{"compound": "orthorhombic I", "space_group": "Cmce", "method": "r2SCAN", "volume [Å³/atom]": 44.2, "experimental value": "volume 42.63 Å³/atom (diffraction)"}
{"compound": "face-centered cubic palladium", "method": "vdW-DF-cx", "net magnetic moment [μB/atom]": 0.09}
{"compound": "CsGdZnTe3", "space_group": "Cmcm", "method": "r²SCAN+D4", "spin moment of Gd [μB]": 7.02}
{"compound": "Na2ZnGe2Se6", "space_group": "I4/mcm", "method": "revTPSS", "formation energy [eV/atom]": -0.66}
{"compound": "alpha-bismuth triborate", "method": "PBE+D3", "bulk modulus [GPa]": 47, "experimental value": "bulk modulus 38 GPa (high-pressure powder XRD)"}
{"compound": "Ag2In2GeSe6", "space_group": "Cc, #9", "method": "RPBE", "lattice constant a [Å]": 13.295, "lattice constant b [Å]": 7.853, "lattice constant c [Å]": 13.259, "cell angle β [degrees]": 108.75, "experimental value": "a = 12.692, b = 7.492, c = 12.644 Å (on the paper's own axes)"}
{"compound": "calcite-type iron carbonate", "method": "revPBE+D3", "remark": "D3 may have made this false; of the electrons alone, at long wavelengths", "refractive index": 2.56, "birefringence": 0.171, "experimental value": "refractive index 1.79 (siderite, at 589 nm, mean of principal indices), size of the birefringence 0.242 (siderite, at 589 nm)"}
{"compound": "K3NaSn3Se8", "space_group": "P4/nbm, #125", "method": "PBEsol", "lattice constant a [Å]": 8.089, "lattice constant c [Å]": 13.690}
{"compound": "PdCrO2 delafossite", "method": "revPBE", "elastic constant C33 [GPa]": 436, "elastic constant C44 [GPa]": 46.9, "elastic constant C66 [GPa]": 60.2}
{"compound": "Co4Nb2O9", "space_group": "P-3c1, #165", "method": "r²SCAN+D3", "remark": "D3 may have made this false", "calculated band gap [eV]": 0.94}
{"compound": "Tl2Hg3Te4", "space_group": "C2/c, #15", "method": "r²SCAN+D4", "volume [Å³/atom]": 33.6, "experimental value": "volume 31.42 Å³/atom (293 K, diffraction)"}
{"compound": "tetragonal titanium beryllide", "method": "PBE+D3", "bulk modulus [GPa]": 138, "experimental value": "bulk modulus 136 GPa (ceramic, ultrasonic velocity)"}